First-principles data

compound & space group & case & lab value & method & remark & result \\
\hline
hafnium zirconium tin selenide Hf2ZrSn2Se10 & P-3m1, trigonal & - & - & HSE06+D3(BJ) & - & theoretical widest band gap in the vicinity of the Fermi level 0.855 eV; theoretical highest occupied to lowest unoccupied eigenvalue gap 0.855 eV \\
HfVSi2O7 & C2 & - & - & HSE & - & theoretical widest band gap in the vicinity of the Fermi level 3.395 eV; theoretical highest occupied to lowest unoccupied eigenvalue gap 3.395 eV; maximum local spin moment 2.437 μ_B \\
Cs3CdH5 & I4/mcm & neutral Cd vacancy, 36-atom cell & - & N12-SX & - & theoretical widest band gap in the vicinity of the Fermi level 3.585 eV; theoretical highest occupied to lowest unoccupied eigenvalue gap 3.585 eV \\
WMo3S2Se6 & Pm & neutral Se vacancy (site 2 of 6), 24-atom cell & - & r²SCAN50 & - & theoretical widest band gap in the vicinity of the Fermi level 2.282 eV; theoretical highest occupied to lowest unoccupied eigenvalue gap 2.282 eV \\
Ga3Al4As7 & I-4m2 & In substituting for Ga (site 1 of 2), 1 in 6 & - & CAM-B3LYP & - & theoretical widest band gap in the vicinity of the Fermi level 4.320 eV; theoretical highest occupied to lowest unoccupied eigenvalue gap 4.320 eV \\
Mg2Cd4SeTe5 & Pmm2 & neutral Mg vacancy (site 1 of 2), 24-atom cell & - & GGA-PBEsol & - & theoretical widest band gap in the vicinity of the Fermi level 0.757 eV; theoretical highest occupied to lowest unoccupied eigenvalue gap 0.000 eV \\
indium gallium aluminum arsenide InGa3Al2As6 & P1, triclinic & - & - & r²SCAN+D3(BJ) & - & theoretical widest band gap in the vicinity of the Fermi level 1.403 eV; theoretical highest occupied to lowest unoccupied eigenvalue gap 1.403 eV \\
2H-SiC & P63mc, hexagonal & Au at the Si position (Au(Si)), 2.78% Au substitution & undoped SiC (2H, P63mc): band gap 3.3 eV (298 K, indirect, approximate) & DD-PBE0 & doubtful: the moment doesn't fit the electron count, so bands are partly filled on this k-mesh & theoretical widest band gap in the vicinity of the Fermi level 1.606 eV; theoretical highest occupied to lowest unoccupied eigenvalue gap 0.000 eV; total spin moment per cell 1.499 μ_B; maximum local spin moment 0.314 μ_B \\
ordered Rb2K0.5Na0.5Sb & P-6m2, hexagonal & - & - & HSE & - & theoretical widest band gap in the vicinity of the Fermi level 0.701 eV; theoretical highest occupied to lowest unoccupied eigenvalue gap 0.701 eV \\
stannite SnHgCu2Se4 & - & Ru at the Cu position (Ru(Cu)), 1 out of 8 & undoped SnHgCu2Se4 (tetragonal, I-42m): band gap 0.17 eV & HSE & - & theoretical widest band gap in the vicinity of the Fermi level 0.367 eV; theoretical highest occupied to lowest unoccupied eigenvalue gap 0.000 eV \\
VSr2PO7 & Cm, monoclinic & - & - & HSE & - & theoretical widest band gap in the vicinity of the Fermi level 5.119 eV; theoretical highest occupied to lowest unoccupied eigenvalue gap 5.119 eV \\
SnAg2SrS3Se & P1, triclinic & vanadium at the Sn position, 1 out of 4 & - & HSE & doubtful & theoretical widest band gap in the vicinity of the Fermi level 0.778 eV \\
cesium rhenium fluoride CsReF8 & P4/nmm, tetragonal & K at the Cs position (K(Cs)), 1 out of 4 & - & r²SCAN & - & theoretical widest band gap in the vicinity of the Fermi level 2.271 eV; theoretical highest occupied to lowest unoccupied eigenvalue gap 2.271 eV \\
LiNbO3-type ZnTiO3 & R3c & Pb substituting for Zn, 1 in 8 & undoped ZnTiO3 (R-3): band gap 3.1 eV & HISS+SOC & - & theoretical widest band gap in the vicinity of the Fermi level 3.537 eV; theoretical highest occupied to lowest unoccupied eigenvalue gap 3.537 eV \\
calcium yttrium zirconium oxide CaY2ZrO6 & R3, rhombohedral & - & - & HSE12s & - & theoretical widest band gap in the vicinity of the Fermi level 6.507 eV; theoretical highest occupied to lowest unoccupied eigenvalue gap 6.507 eV \\
haydeeite (MgH6Cu3O6Cl2) & - & - & - & HSEsol & - & theoretical widest band gap in the vicinity of the Fermi level 3.643 eV; theoretical highest occupied to lowest unoccupied eigenvalue gap 3.643 eV; maximum local spin moment 0.760 μ_B \\
AgBO2 & I-42d, tetragonal & P at the O position (P(O)), 1 out of 16 & - & DSH & doubtful: the moment doesn't fit the electron count, so bands are partly filled on this k-mesh & theoretical widest band gap in the vicinity of the Fermi level 1.607 eV; theoretical highest occupied to lowest unoccupied eigenvalue gap 0.000 eV; total spin moment per cell 0.500 μ_B; maximum local spin moment 0.116 μ_B \\
Ca2Mg2CuP3 & P63/mmc & neutral Ca vacancy, 48-atom cell & - & GGA-PBEsol & - & theoretical widest band gap in the vicinity of the Fermi level 0.294 eV; theoretical highest occupied to lowest unoccupied eigenvalue gap 0.000 eV \\
yttrium scandium indium nitride YSc3In3N7 & Cm, monoclinic & neutral antisite Y on the Sc sublattice (Y(Sc)) (site 2 of 3), cell size N_atoms = 42 & - & HSE & - & theoretical widest band gap in the vicinity of the Fermi level 2.547 eV; theoretical highest occupied to lowest unoccupied eigenvalue gap 2.547 eV \\
KHO & P21/c, monoclinic & neutral vacant O site (Va(O)), cell size N_atoms = 24 & - & HSE & - & theoretical widest band gap in the vicinity of the Fermi level 5.166 eV; theoretical highest occupied to lowest unoccupied eigenvalue gap 5.166 eV \\
SnGe2Si4 & Imm2, orthorhombic & - & - & GW (G0W0 from r²SCAN) & - & theoretical widest band gap in the vicinity of the Fermi level 0.536 eV; theoretical highest occupied to lowest unoccupied eigenvalue gap 0.536 eV \\
CdZn3S2Te2 & P-4m2 & - & - & HSE & - & theoretical widest band gap in the vicinity of the Fermi level 1.838 eV; theoretical highest occupied to lowest unoccupied eigenvalue gap 1.838 eV \\
ordered BeS0.5Se0.5 & P-4m2, tetragonal & Te at the S position (Te(S)), 1 out of 16 & - & LDA & - & theoretical widest band gap in the vicinity of the Fermi level 2.260 eV; theoretical highest occupied to lowest unoccupied eigenvalue gap 2.260 eV \\
strontium tin oxide Sr2SnO4 & P42/ncm, tetragonal & W at the Sn position (W(Sn)), 1 out of 4 & undoped Sr2SnO4 (Cmce): optical gap 4.6 eV (roughly, at an unstated temperature, by optical absorption) & DSH & - & theoretical widest band gap in the vicinity of the Fermi level 2.816 eV; theoretical highest occupied to lowest unoccupied eigenvalue gap 2.648 eV; total spin moment per cell 2 μ_B; maximum local spin moment 1.096 μ_B \\